Simulation summary

MACE-MPA-0 (machine-learned potential) gives H7 O1 Zr4 (P-43m, No. 215) a volume of 9.6 Å³ per atom.
PBEsol predicts that C-type Lu2Si2O7 has a calculated smallest direct gap of 4.617 eV. In the lab, it shows an optical gap of 7.15 eV (10 K, exciton peak in synchrotron VUV luminescence excitation).
HSE06@PBE predicts that a two-dimensional crystal of Br2 Pb1 (P6_3mc, No. 186) (3-layer slab) (remark: doubtful) has an ionization energy of 7.49 eV.
PBE predicts that C5 Ta4 Zr1 (C2/m, No. 12) has a density of states within about 0.2 eV of the Fermi level of 0.279 states/eV per atom.
PBE+D3(BJ) gives a two-dimensional crystal of Sb2 Se3 (Pnma, No. 62) (1-layer) a mean distance to the nearest neighbour of 2.714 Å, a height between the outermost atoms of 6.222 Å, a lattice constant a of 3.993 Å and a lattice constant b of 9.769 Å.
PBE predicts that the (010) surface of PdNiSi2 (Pmc21) (17.8 Å film) has a density of states within about 0.2 eV of the Fermi level of 0.421 states/eV per atom.
GLLB-SC predicts that S1 Se3 W2 (C2/m, No. 12) (remark: doubtful) has an electron effective mass of 0.52 electron masses.
PBE+D3(BJ) predicts that a sheet of WSSe (P-3m1) (1 layer) (remark: doubtful) has an electron affinity of 3.97 eV.
AM05 gives Hg_Mg (site 4 of 4) in Mg1 S1 (P6_3mc, No. 186) (1 out of 24) a calculated widest gap near the Fermi level of 2.789 eV and a calculated gap between filled and empty levels of 2.789 eV.
SevenNet-0 (machine-learned potential) predicts that Ag1 Al2 Cu1 (P-6m2, No. 187) (remark: without LO-TO splitting) has a highest zone-center phonon of 286 cm⁻¹.
PBE predicts that neutral W_Mo in Mo1 Se2 Te2 W1 (P-6m2, No. 187) (24-atom simulation cell) has a calculated widest gap near the Fermi level of 0.760 eV and a calculated gap between filled and empty levels of 0.760 eV.
PET-OMAD-S (machine-learned potential) predicts that As1 Bi1 Lu1 Y1 (R3m, No. 160) has a shear modulus (Hill average) of 28.18 GPa, a Young's modulus (Hill average) of 73.25 GPa, an elastic constant C11 of 91.40 GPa, an elastic constant C12 of 36.57 GPa, an elastic constant C13 of 51.24 GPa and an elastic constant C33 of 88.62 GPa.
MACE-MPA-0 (machine-learned potential) predicts that InAlO3 (P63/mmc) has a formation energy of -2.43 eV per atom.
PBE gives neutral V_Ta in C3 Hf1 Ta2 (P-3m1, No. 164) (24-atom simulation cell) a density of states within about 0.4 eV of the Fermi level of 0.251 states/eV per atom.
HSE06 predicts that the (010) surface of Ge2STe (Cm) (11.9 Å film) has a calculated smallest direct gap of 1.175 eV.
PET-MAD-S 1.6 (machine-learned potential) predicts that Hf1 N3 Ti2 (Immm, No. 71) has a formation energy of -1.95 eV per atom.